hexagonal Sb2Si3O9 (P63/m) | r2SCAN+rVV10 | energy of formation: -2.49 eV/atom
orthorhombic ScSeI (Pmmn) | the Wannier-Mott model (on r2SCAN's masses and permittivity) | binding energy of the exciton by the Wannier-Mott model: 0.091 eV | radius of the exciton by the Wannier-Mott model: 12.4 Å
KGeP (P63mc) | r2SCAN+rVV10 | density: 3.19 g/cm³ | energy above competing phases: 22 meV/atom | cohesive energy: 3.23 eV/atom
monoclinic KHfF5 (C2/c) | r2SCAN | net moment: 0.00 μB/atom
orthorhombic SrPbBrCl3 (Pmn21) | r2SCAN+rVV10 | volume: 27.2 Å³/atom
monoclinic PdPtTe4 (P2/m) | r2SCAN+rVV10 | volume: 24.7 Å³/atom
trigonal PbGe2Br6 (P-31m) | r2SCAN+rVV10 | density: 4.86 g/cm³ | cohesive energy: 2.92 eV/atom
NiTeO4 (Cmmm) | r2SCAN+rVV10 | hole mass in the heaviest direction: 3.89 mₑ | holes' distance to the next band at their edge: 0.23 eV | electrons' least distance to the next band, among the states near their edge: 2.23 eV | holes' least distance to the next band, among the states near their edge: 0.12 eV
TlCaYSe3 (Imm2) | r2SCAN+rVV10, averaged at 300 K | mean hole mass: 0.34 mₑ
tetragonal TlAlSe2 (I4/mcm) | HSE06 | energy of formation: -0.85 eV/atom
tetragonal Y2NbRu3 (P4/mmm) | isotropic Eliashberg theory in PBEsol | superconducting temperature by isotropic Eliashberg theory: 0.0 K
trigonal NaMgCoH6 (P3m1) | r2SCAN | shear modulus: 9.1 GPa | Young's modulus: 23.6 GPa
rhombohedral NaNbTe2 (R3m) | r2SCAN+rVV10 with independent particles and G0W0's gap, where absorption reaches 1 per μm (remark: by direct transitions alone, 0.37 eV above the indirect gap) | photon energy at which absorption reaches 1 per μm: 1.16 eV
hexagonal LuPdAs (P-62m) | a learned potential, quasi-harmonic to first order, on a structure that the potential relaxed and DFT didn't | mean linear thermal expansion at 300 K by a learned potential: 13.2 10⁻⁶/K | mean linear thermal expansion from 300 to 1000 K by a learned potential: 13.5 10⁻⁶/K | mean Grüneisen parameter at 300 K by a learned potential: 2.22 | thermal pressure coefficient at 300 K by a learned potential: 4.89 MPa/K | thermal expansion along a at 300 K by a learned potential: 14.8 10⁻⁶/K | thermal expansion along b at 300 K by a learned potential: 14.8 10⁻⁶/K
tetragonal La2ZnO4 (I4/mmm) | HSE06 | calculated least direct gap: 4.29 eV
cubic Pt6In2B (Fm-3m), wavelength: 633, thickness: 10 | PBEsol | least plasma energy over polarisations: 3.45 eV | reflectance at 633 nm: 65 % | plasmonic quality −ε1/ε2 at 633 nm: 0.32 | lightness L*: 82 | redness a*: 1 | yellowness b*: 6
orthorhombic Zn3(BO3)2 (Pnnm) | G0W0 with spin-orbit coupling | calculated band gap: 5.57 eV
Mo2ReTc (Ama2) | r2SCAN | net moment: 0.00 μB/atom
wulfenite (PbMoO4) | rev-vdW-DF2 | volume: 15.1 Å³/atom; vs experiment: volume = 14.90 Å³/atom (diffraction)
hexagonal CaRhCuZn3 (P-6m2) | r2SCAN | phonon-limited resistivity at 300 K along the best direction in r2SCAN: 8.73 μΩ cm | ratio of the highest to the lowest resistivity by direction in r2SCAN: 2.54 | phonon-limited resistivity at 77 K by Ziman's formula in r2SCAN: 2.63 μΩ cm | rise of the phonon-limited resistivity with temperature at 300 K in r2SCAN: 0.353 % per K | Drude lifetime of the electrons at 300 K: 12.9 fs | plasma energy in r2SCAN: 5.09 eV
K3Au3Bi2 (R-3m) | r2SCAN+rVV10 | net moment: 0.00 μB/atom
tetragonal Zn2SiO4 (I-42m) | a calculation of effective masses (r2SCAN on HSE06's structure, without spin-orbit coupling) | hole mass in the lightest direction: 1.71 mₑ | hole mass in the heaviest direction: 2.35 mₑ | holes' distance to the next band at their edge: 0.57 eV | electrons' least distance to the next band, among the states near their edge: 4.17 eV | holes' least distance to the next band, among the states near their edge: 0.27 eV
monoclinic NiHf2S4 (Cm) | r2SCAN+rVV10 | net moment: 0.00 μB/atom
LiThCuP2 (Pnma) | LDA | density: 7.24 g/cm³ | states at Fermi level: 0.10 per eV per atom